| Formula | Symmetry | Theory | Remark | Result | observed |
|---|---|---|---|---|---|
| FeC2N2S2 | P-1, triclinic | rVV10 | - | G_VRH 10.98 GPa; Hill-averaged Young's modulus 28.49 GPa; highest Γ-point phonon frequency of the simulation cell 2046 1/cm; maximum local spin moment 2.917 μ_B; Poisson's ratio from the Hill-averaged bulk and shear moduli 0.298 | FeC2N2S2 (C2/m): ordered moment 4.95 μB (for Fe, 10 K, neutron powder diffraction) |
| OsNaCsO4 | I-4, tetragonal | DFT-PBEsol | - | G_VRH 5.43 GPa; Hill-averaged Young's modulus 14.61 GPa; C11 28.33 GPa; C12 7.67 GPa; C13 11.53 GPa | - |
| GaSr2Ba | P4/mmm, tetragonal | MACE-MPA-0 (machine-learned potential) | - | G_VRH 11.56 GPa; Hill-averaged Young's modulus 28.93 GPa; C11 43.81 GPa; C12 7.41 GPa; C13 12.54 GPa; C33 25.27 GPa | - |
| LiAgTeBr6 | R3 | DFT (LDA) | - | G_VRH 12.41 GPa; Hill-averaged Young's modulus 32.85 GPa; highest Γ-point phonon frequency of the simulation cell 290.1 1/cm; mixing enthalpy with respect to R-3 Ag2TeBr6 and R-3 Li2TeBr6 3.737 meV per atom; Poisson's ratio from the Hill-averaged bulk and shear moduli 0.324 | - |
| GaLaF6 | Fm-3m, cubic | SevenNet-l3i5 (machine-learned potential) | - | G_VRH 28.92 GPa; Hill-averaged Young's modulus 77.86 GPa; C11 197.9 GPa; C12 27.56 GPa; C44 11.14 GPa; Poisson's ratio from the Hill-averaged bulk and shear moduli 0.346 | - |
| NaMg2InSe2S2 | Fmm2 | vdW-DF3-opt2 | - | G_VRH 12.18 GPa; Hill-averaged Young's modulus 33.33 GPa; highest Γ-point phonon frequency of the simulation cell 326.5 1/cm; Poisson's ratio from the Hill-averaged bulk and shear moduli 0.368; polycrystalline longitudinal elastic wave velocity vl 4.258 km/s; polycrystalline shear wave velocity 1.946 km/s | - |
| ZnHg2CdS4 | Amm2, orthorhombic | Stillinger-Weber (force field) | - | G_VRH 27.25 GPa; Hill-averaged Young's modulus 71.98 GPa; highest Γ-point phonon frequency of the simulation cell 417.0 1/cm; Poisson's ratio from the Hill-averaged bulk and shear moduli 0.321; polycrystalline longitudinal elastic wave velocity vl 4.078 km/s; polycrystalline shear wave velocity 2.096 km/s | - |
| SnSrSb2O8 | C2/m, monoclinic | DFT-PBEsol | - | G_VRH 24.47 GPa; Hill-averaged Young's modulus 61.10 GPa; Poisson's ratio from the Hill-averaged bulk and shear moduli 0.248; polycrystalline longitudinal elastic wave velocity vl 3.711 km/s; polycrystalline shear wave velocity 2.147 km/s; Debye temperature derived from elastic moduli 287.3 K | - |
| Os2TiGe | Fm-3m, cubic | MACE-MPA-0 (machine-learned potential) | - | G_VRH 121.3 GPa; Hill-averaged Young's modulus 326.1 GPa; C11 504.0 GPa; C12 273.6 GPa; C44 125.5 GPa; Poisson's ratio from the Hill-averaged bulk and shear moduli 0.345 | - |
| ordered Na0.25Li0.75H | Pm-3m, cubic | DFT (LDA) | - | G_VRH 36.70 GPa; Hill-averaged Young's modulus 82.00 GPa; highest Γ-point phonon frequency of the simulation cell 1184 1/cm; mixing enthalpy with respect to Fm-3m LiH and Fm-3m NaH 58.66 meV per atom; Poisson's ratio from the Hill-averaged bulk and shear moduli 0.117; polycrystalline longitudinal elastic wave velocity vl 8.810 km/s | - |
| Al5Ag | C2/m, monoclinic | EAM (force field) | - | G_VRH 26.40 GPa; Hill-averaged Young's modulus 72.23 GPa; Poisson's ratio from the Hill-averaged bulk and shear moduli 0.368; polycrystalline longitudinal elastic wave velocity vl 5.602 km/s; polycrystalline shear wave velocity 2.559 km/s; Debye temperature derived from elastic moduli 336.2 K | - |
| SnAs2Te4 | R-3m | rVV10 | - | G_VRH 23.86 GPa; Hill-averaged Young's modulus 59.54 GPa; C11 80.71 GPa; C12 21.88 GPa; C13 27.90 GPa; C33 46.62 GPa | - |
| ZnScRbBr6 | P312, trigonal | MACE-MPA-0 (machine-learned potential) | - | G_VRH 5.38 GPa; Hill-averaged Young's modulus 14.18 GPa; C11 29.59 GPa; C12 13.36 GPa; C13 7.73 GPa; C33 12.72 GPa | - |
| MgTaPt2 | P4/mmm | PET-MAD-S 1.6 (machine-learned potential) | - | G_VRH 82.97 GPa; Hill-averaged Young's modulus 209.5 GPa; Poisson's ratio from the Hill-averaged bulk and shear moduli 0.262; polycrystalline longitudinal elastic wave velocity vl 4.062 km/s; polycrystalline shear wave velocity 2.305 km/s; Debye temperature derived from elastic moduli 303.9 K | - |
| Sc4S7O | Cm, monoclinic | SevenNet-0 (machine-learned potential) | doubtful: it relaxed to a cell whose proportions differ from the given one's by over 8% | G_VRH 19.49 GPa; Hill-averaged Young's modulus 53.58 GPa; highest Γ-point phonon frequency of the simulation cell 545.3 1/cm; mixing enthalpy with respect to C2/m ScO2 and C2/m ScS2 70.17 meV per atom; Poisson's ratio from the Hill-averaged bulk and shear moduli 0.374; polycrystalline longitudinal elastic wave velocity vl 5.619 km/s | - |
| Bi3Zn2Ba4P | Cm, monoclinic | DFT-PBEsol | - | G_VRH 15.99 GPa; Hill-averaged Young's modulus 41.48 GPa; Poisson's ratio from the Hill-averaged bulk and shear moduli 0.297; polycrystalline longitudinal elastic wave velocity vl 2.917 km/s; polycrystalline shear wave velocity 1.568 km/s | - |
| Ga2Mg2Se5 | P-3m1, trigonal | PET-MAD-S 1.6+D3(BJ) (machine-learned potential) | - | G_VRH 20.72 GPa; Hill-averaged Young's modulus 50.79 GPa; C11 97.79 GPa; C12 37.23 GPa; C13 10.99 GPa; C33 27.40 GPa | - |
| SnGe2SiS8 | P-4, tetragonal | DFT-PBEsol | - | G_VRH 13.23 GPa; Hill-averaged Young's modulus 32.58 GPa; C11 38.09 GPa; C12 -0.73 GPa; C13 21.58 GPa | - |
| Zn3SrBa2O6 | C2, monoclinic | HISS | - | G_VRH 39.56 GPa; Hill-averaged Young's modulus 104.9 GPa; highest Γ-point phonon frequency of the simulation cell 670.8 1/cm; mixing enthalpy with respect to P3121 BaZnO2 and P3121 SrZnO2 2.441 meV per atom; Poisson's ratio from the Hill-averaged bulk and shear moduli 0.325; polycrystalline longitudinal elastic wave velocity vl 5.203 km/s | - |
| RhLiSe2 | R-3m, rhombohedral | PET-OMAD-S (machine-learned potential) | - | G_VRH 24.84 GPa; Hill-averaged Young's modulus 65.77 GPa; C11 130.9 GPa; C12 59.46 GPa; C13 38.68 GPa; C33 66.83 GPa | - |
| InCuTi2 | P4/mmm, tetragonal | SevenNet-l3i5 (machine-learned potential) | - | G_VRH 36.18 GPa; Hill-averaged Young's modulus 97.67 GPa; C11 130.6 GPa; C12 91.60 GPa; C13 96.97 GPa; C33 147.1 GPa | - |
| La2CuC | Immm | MACE-MPA-0 (machine-learned potential) | - | G_VRH 18.16 GPa; Hill-averaged Young's modulus 47.94 GPa; Poisson's ratio from the Hill-averaged bulk and shear moduli 0.320; polycrystalline longitudinal elastic wave velocity vl 3.438 km/s; polycrystalline shear wave velocity 1.770 km/s; Debye temperature derived from elastic moduli 201.0 K | - |
| PdNi3Si8 | Pm-3m, cubic | PET-OMat-S (machine-learned potential) | - | G_VRH 26.58 GPa; Hill-averaged Young's modulus 74.94 GPa; highest Γ-point phonon frequency of the simulation cell 384.3 1/cm; mixing enthalpy with respect to Fm-3m NiSi2 and Fm-3m PdSi2 13.34 meV per atom; Poisson's ratio from the Hill-averaged bulk and shear moduli 0.410; polycrystalline longitudinal elastic wave velocity vl 5.897 km/s | - |
| Bi4S3SeTe2 | R3m, rhombohedral | PET-MAD-S 1.6+D3(BJ) (machine-learned potential) | - | G_VRH 19.39 GPa; Hill-averaged Young's modulus 49.18 GPa; C11 77.04 GPa; C12 23.92 GPa; C13 22.42 GPa; C33 41.25 GPa | - |